First-principles data

| formula | symmetry | system | method | V/N [A^3/atom] | expt. |
|---|---|---|---|---|---|
| Ba2ZrTiO6 | Fm-3m | -1.5% uniaxial strain along [111] | rigid-ion Morse (force field) | 13.6 | - |
| NiCo$_2$Si$_6$ | No. 63 | - | GFN1-xTB (tight binding) | 14.0 | - |
| WC-type MoN | - | - | r2SCAN | 10.1 | MoN (P63mc): volume 10.01 Å³/atom (diffraction) |
| WTaSe$_4$ | No. 65 | - | PBEsol | 21.7 | - |
| Hf1 Nb1 O8 V1 Zr1 | I$\bar{4}$, #82 | under 1.5 GPa | MACE-MPA-0 (machine-learned potential) | 11.1 | - |
| Ni$_3$CoSi$_4$ | No. 146 | - | PET-OMAD-S (machine-learned potential) | 11.0 | - |
| Ta3NbV2N6 | P321 | +1.6% biaxial strain in the (0001) plane | PET-OMat-S (machine-learned potential) | 11.1 | - |
| t-ZrO$_2$ | - | - | revPBE | 11.8 | volume 11.13 Å³/atom (diffraction) |